First-principles data

tetragonal O9P2Sr4Ti5 (P4/mbm)
functional: r²SCAN
remark: the magnetic order is undecided
largest atomic moment: 0.22 μB
magnetisation: 0.03 T
size of the spin polarisation at Fermi level: 5 %
lead of parallel spins over the best other order: 0.0 meV per magnetic atom

rhombohedral Ba2Cu4Li5 (R3m)
functional: r²SCAN
largest atomic moment: 0.13 μB
magnetisation: 0.04 T
size of the spin polarisation at Fermi level: 7 %
lead of parallel spins over the best other order: 140 meV per magnetic atom

TlCrSn2Se6 (C2/m)
functional: r2SCAN+rVV10
largest atomic moment: 2.85 μB
magnetisation: 0.00 T
lead of parallel spins over the best other order: -36 meV per magnetic atom

cubic NpS2 (Fm-3m)
functional: r²SCAN
largest atomic moment: 2.96 μB
magnetisation: 0.51 T
lead of parallel spins over the best other order: 10 meV per magnetic atom

rhombohedral CrInO3 (R3c)
functional: r2SCAN+U
largest atomic moment: 2.46 μB
magnetisation: 0.63 T
lead of parallel spins over the best other order: 1 meV per magnetic atom
lab value: CrInO3 (Pnma): ordered moment 2.5 μB (for Cr, at 1.5 K, by neutron diffraction, on a polycrystal)

orthorhombic B4PaThW2 (Pmn21)
functional: r²SCAN
remark: the magnetic order is undecided
largest atomic moment: 0.08 μB
magnetisation: 0.02 T
size of the spin polarisation at Fermi level: 4 %
lead of parallel spins over the best other order: 1 meV per magnetic atom

ThCo2Si2 (I4/mmm)
functional: r²SCAN
largest atomic moment: 0.82 μB
magnetisation: 0.22 T
size of the spin polarisation at Fermi level: 12 %
lead of parallel spins over the best other order: 7 meV per magnetic atom

trigonal Al2Fe3Pt (P-3m1)
functional: PBE
largest atomic moment: 2.55 μB
magnetisation: 0.95 T
size of the spin polarisation at Fermi level: 55 %
lead of parallel spins over the best other order: 20 meV per magnetic atom